First-principles data

1. GaInSSe [R3m, #160]: PBE0 computed widest DOS gap near the Fermi level EF 2.164 eV, computed ε(lowest unoccupied) − ε(highest occupied) 2.164 eV
2. α-ZrSi [Pnma, #62], neutral O interstitial (O_i), 32-atom supercell: r²SCAN D(E) averaged from about 0.4 eV below to about 0.4 eV above EF 0.317 states/eV per atom
3. Ti3NiO6 [R3], Mg substituting for Ti (site 3 of 3), 1 in 12: GGA-PBE M_tot per cell 2 μ_B, largest on-site spin moment 1.105 μ_B
4. IrRuBr6 [P-31m, #162], S on the Br site (SBr), 1 in every 18 substituted: PBE+D3(BJ) lattice constant a 6.422 angstrom, unit-cell edge length c 5.897 angstrom, average of the 2 shortest interatomic distances from the doping site 2.233 angstrom, ΔV_atom/V_atom -0.914 %
5. rocksalt PbTe, (001) surface, 12.9 Å slab: GGA-PBE (remark: doubtful: it includes the strain energy of another functional's geometry) surface energy γ 0.14 J/m^2
6. Y2PBrCl2 [Pmmm, #47]: GGA-PBEsol volumetric mass density 3.702 g/cm3, average nearest-neighbor distance 2.707 angstrom, lattice constant a 5.386 angstrom, b-axis lattice constant 5.472 angstrom, unit-cell edge length c 5.472 angstrom, mean interatomic distance between chlorine and its 2 nearest neighbouring atoms 2.714 angstrom
7. Mo2S3Se [Pm, #6]: HSE06@PBE computed lowest direct band-gap energy E_dir 1.999 eV
8. chalcopyrite CuInSe2 [I-42d], (110) surface, 8.3 Å film: PBEsol+D3 (remark: doubtful: it includes the strain energy of another functional's geometry) surface energy γ 0.59 J/m^2
9. Hg4TeS3 [P-43m, #215]: SCAN (remark: doubtful: it includes the strain energy of another functional's geometry) formation energy per atom -0.14 eV atom⁻¹
10. In5P4Sb [R3m, #160], (11-20) surface, 6.4 Å slab: GGA-PBEsol surface energy γ 0.61 J/m^2
11. ZnCs4Cl6 [Im-3m, #229], S on the Cl site (SCl), 1 in every 18 substituted: SevenNet-l3i5+D3(BJ) (machine-learned potential) substitution energy 2.72 eV
12. rhombohedral BiFeO3 [R3c], Pb substituting for Fe, 1 in 6: PW91 computed widest DOS gap near the Fermi level EF 0.363 eV, computed ε(lowest unoccupied) − ε(highest occupied) 0.363 eV
13. SbAs7 [Pm, #6], neutral vacant As site (VAs) (site 4 of 7), 64-atom supercell: PBE+D3(BJ) (remark: doubtful) D(E) averaged from about 0.4 eV below to about 0.4 eV above EF 0.189 states/eV per atom
14. Ge3Si11C2 [Cm]: MACE-MPA-0 (machine-learned potential) VRH shear modulus G 38.69 GPa, VRH-averaged elastic modulus E 98.60 GPa
15. AgAu6 [C2/m, #12], (001) surface, 12.7 Å slab: PET-OMAD-S (machine-learned potential) surface energy γ 1.20 J/m^2
16. GeSi7 [Pm, #6]: GGA-PBEsol lattice constant a 7.743 angstrom, b-axis lattice constant 3.872 angstrom, unit-cell edge length c 10.92 angstrom
17. V8MoNbSi6 [I-42m, #121]: r²SCAN D(E) averaged from about 0.4 eV below to about 0.4 eV above EF 0.665 states/eV per atom, ΔH_mix relative to NbV4Si3 (I4/mcm) and MoV4Si3 (I4/mcm) -4.865 meV per atom
18. SnGeO4 [C2, #5]: GGA-PBE average volume per atom 20.5 Å³/atom
19. Nb2WCN2 [Amm2]: SevenNet-l3i5 (machine-learned potential) average volume per atom 11.2 Å³/atom
20. ilmenite-type KSbO3: GGA-PBE average volume per atom 16.1 Å³/atom; vs experiment: volume = 15.11 Å³/atom (diffraction)
21. SnBi2K2S6 [P-31m, #162]: LDA formation energy per atom -0.77 eV atom⁻¹
22. beta-Sn, (100) surface, 14.8 Å slab: r²SCAN work function 4.22 eV; vs experiment: work function = 4.4 eV ((100) face)
23. ZnMg3Ag2 [P63/mmc, #194]: PET-OMAD-S (machine-learned potential) average volume per atom 18.7 Å³/atom
24. TiZrN2 [P4/mmm, #123]: PW91 D(E) averaged from about 0.4 eV below to about 0.4 eV above EF 0.396 states/eV per atom
25. InGaAl2N4 [Pm], Mg substituting for Ga, 1 in 4: GGA-PBE (remark: doubtful: it includes the strain energy of another functional's geometry) substitution energy 0.88 eV
26. FeNi [P4/mmm, #123], (110) surface, 3.4 Å slab: GGA-PBEsol total magnetic moment per atom 1.77 μB per atom
27. Rb [Im-3m, #229], Ba at a substitutional site (BaRb), 1 in every 32 substituted: GGA-PBE lattice constant a 5.645 angstrom, average of the 8 shortest interatomic distances from the doping site 4.872 angstrom, ΔV_atom/V_atom -0.984 %
28. NbZrHfN3 [Fmm2, #42]: PET-MAD-S 1.6 (machine-learned potential) average volume per atom 11.6 Å³/atom
29. TaVCaSrO6 [Pmmm, #47]: PET-OMat-S (machine-learned potential) average volume per atom 12.8 Å³/atom
30. wurtzite AlP [P63mc, #186], (11-20) surface, 5.8 Å slab: GGA-PBEsol average nearest-neighbor distance 2.331 angstrom, film thickness t from the outermost nuclear positions 4.213 angstrom, minimum interatomic distance 2.305 angstrom
31. TiHf3CN3 [P4mm, #99], Nb on the Hf site (NbHf) (next to 4 C and 2 N), 8.33% Nb doping: GGA-PBE lattice constant a 3.186 angstrom, unit-cell edge length c 8.985 angstrom, average of the 6 shortest interatomic distances from the doping site 2.255 angstrom, ΔV_atom/V_atom -0.596 %
32. Cr2AsSb [P-6m2], (11-20) surface, 7.6 Å film: BLYP total magnetic moment per atom 1.46 μB per atom